Computed values

PdTlPb2 (P4/mmm); DFT-r2SCAN; theoretical energy band gap: 0.00 eV
hexagonal CsRbTe2 (P-6m2, No. 187); DFT-HSE06; theoretical energy band gap: 1.13 eV
tetragonal ScSbO4 (I-4m2, No. 119); DFT-r2SCAN; theoretical energy band gap: 3.48 eV
Mn2O2F (Imma); DFT-r2SCAN; theoretical energy band gap: 0.00 eV
PbS2O7 (P-1); r2SCAN+rVV10; theoretical energy band gap: 5.05 eV
monoclinic SiPN3 (C2/m, No. 12); DD-r2SCANH; theoretical energy band gap: 3.78 eV
orthorhombic KNaFeO(PO4) (Ama2, No. 40); DFT-r2SCAN; theoretical energy band gap: 2.69 eV
trigonal LiYSe2 (P3m1, No. 156); DFT-r2SCAN; theoretical energy band gap: 2.53 eV
orthorhombic CaInBr3 (Cmcm, No. 63); r2SCAN+rVV10; theoretical energy band gap: 3.28 eV
Yb2CH2 (P-3m1); DFT-r2SCAN; theoretical energy band gap: 0.00 eV
orthorhombic CsAuO (Cmcm, No. 63); DFT-HSE06; theoretical energy band gap: 2.74 eV
rock-salt germanium telluride; r2SCAN+rVV10; theoretical energy band gap: 0.12 eV [measured: GeTe (distorted rock salt, R3m): band gap 0.6 eV]
orthorhombic Cs2Mg3S4 (C222, No. 21); DFT-HSE06; theoretical energy band gap: 4.00 eV
tetragonal thorium nitride bromide (P4/nmm, No. 129); DFT-HSE06; theoretical energy band gap: 3.62 eV
rhombohedral ScC6 (R-3m, No. 166); DFT-r2SCAN; theoretical energy band gap: 0.00 eV
tetragonal K2Ba2OTe2 (I4/mmm, No. 139); DFT-r2SCAN; theoretical energy band gap: 2.79 eV
tetragonal potassium tetrafluoroaurate (I41/a, No. 88); DFT-PBE; theoretical energy band gap: 2.55 eV
hexagonal K2PoO3 (P63, No. 173); DFT-HSE06; theoretical energy band gap: 4.77 eV
orthorhombic Al(SO4)F (Pnna, No. 52); DFT-HSE06; theoretical energy band gap: 8.54 eV
triclinic RbInGe2Te6 (P1, No. 1); DFT-HSE06; theoretical energy band gap: 1.63 eV
B2CN2 (Pm); DFT-HSE06; theoretical energy band gap: 1.43 eV
YbBrF (P4/nmm); DD-r2SCANH with spin-orbit coupling; theoretical energy band gap: 3.56 eV
monoclinic CuAuI4 (P2/c, No. 13); DFT-HSE06; theoretical energy band gap: 0.72 eV
monoclinic MnFe3B4 (Pm, No. 6); DFT-PBE; theoretical energy band gap: 0.00 eV
CaMn2P2 (P-3m1); HSE06+D3; theoretical energy band gap: 0.87 eV
monoclinic LuHf2TaO8 (P2, No. 3); DFT-HSE06; theoretical energy band gap: 5.50 eV
tetragonal CsMgBi (P4/nmm, No. 129); DFT-r2SCAN; theoretical energy band gap: 0.99 eV
orthorhombic AgAl2I7 (Fdd2, No. 43), spin-restricted; DFT-PBE; theoretical energy band gap: 3.24 eV
tetragonal RbLu2OF5 (I-4m2, No. 119); DFT-r2SCAN; theoretical energy band gap: 5.32 eV
monoclinic silver plumbite (C2/c, No. 15); DFT-HSE06; theoretical energy band gap: 2.12 eV
triclinic Pt3BrCl5 (P1, No. 1); DFT-HSE06; theoretical energy band gap: 2.64 eV
tetragonal NaAuO (I4/mmm, No. 139); DD-r2SCANH with spin-orbit coupling; theoretical energy band gap: 2.58 eV